Computed values

HSEsol predicts that InGa2 (space group I4/mmm) has a mean atomic volume of 20.4 Å³/atom.
PBEsol gives Ni3GeSe4 (space group Amm2) a mean atomic volume of 19.4 Å³/atom.
r2SCAN predicts that ordered MgSn2Se2.5Te0.5 (space group P3m1) has a mean atomic volume of 26.2 Å³/atom.
PBEsol gives BaSr3O8 (space group Fmmm) (-1% uniaxial strain along [001]) a mean atomic volume of 15.5 Å³/atom.
PET-MAD-S 1.6 (machine-learned potential) gives Cd5Zn2Se7 (space group R3m) a mean atomic volume of 27.0 Å³/atom.
r2SCAN gives Ba2PtNi3 (space group R-3m) a mean atomic volume of 18.7 Å³/atom.
r2SCAN predicts that Tl-2212 (Ba2CaCu2Tl2O8) (under an applied pressure of 16 GPa) has a mean atomic volume of 13.1 Å³/atom. Measurements on Ba2CaCu2Tl2O8 (I4/mmm) at ambient pressure find a volume of 14.52 Å³/atom (diffraction).
r2SCAN gives HfTi2VO8 (space group C222) (-0.8% biaxial strain in the (100) plane) a mean atomic volume of 11.8 Å³/atom.